wurtzite ZnSe (P63mc) / LDA / volume per atom 21 A^3/atom; vs experimental value: volume = 22.39 Å³/atom (diffraction)
SrZn₂N₂ (P-3m1) / LAK / computed E_gap 1.3 eV; vs experimental value: band gap = 1.6 eV (powder)
AuCuSn₂ (P-3m1) / SevenNet-0 (machine-learned potential) / ΔH_f -0.1 eV/atom
W₅Ti₃ (R32) / PBEsol (remark: without LO-TO splitting) / highest phonon wavenumber at q = 0 (without LO–TO splitting) 319 cm⁻¹
rocksalt BaTe (Fm-3m) / LDA / volume per atom 41 A^3/atom; vs experimental value: volume = 42.62 Å³/atom (diffraction)
2H-SiC, (10-10) biaxial strain, ε = -1.5% / HSE06@PBE / computed E_gap 3.2 eV; vs experimental value: unstrained SiC (2H, P63mc): band gap = 3.3 eV
ZnGeN2 (R-3m), -1.2% biaxial strain in the (0001) plane / PBEsol / volume per atom 9 A^3/atom; vs experimental value: unstrained ZnGeN2 (Pna21): volume = 11.40 Å³/atom (diffraction)
Be (P63/mmc), at 1.5 GPa / r2SCAN+D4 / volume per atom 8 A^3/atom; vs experimental value: Be (P63/mmc) at ambient pressure: volume = 8.11 Å³/atom (diffraction)
infinite-layer CaCuO₂ / PBEsol / computed E_gap 0.0 eV; vs experimental value: band gap = 1.5 eV
NiAl₃ (P-6m2), cell parameters taken from AgAl₃ / vdW-DF2 / computed E_gap 0.0 eV; vs experimental value: unstrained NiAl3 (Pnma): band gap = 0 eV (metallic, no gap)
B1 CdO, (111) biaxial strain, ε = -1.5% / PBE (remark: doubtful) / density of states N(E) averaged over approximately E_F ± 0.2 eV 0.037 states/eV per atom
B1 BaS, (111) biaxial strain, ε = +0.75% / RPBE / hole effective mass (harmonic mean over directions) 0.625 mₑ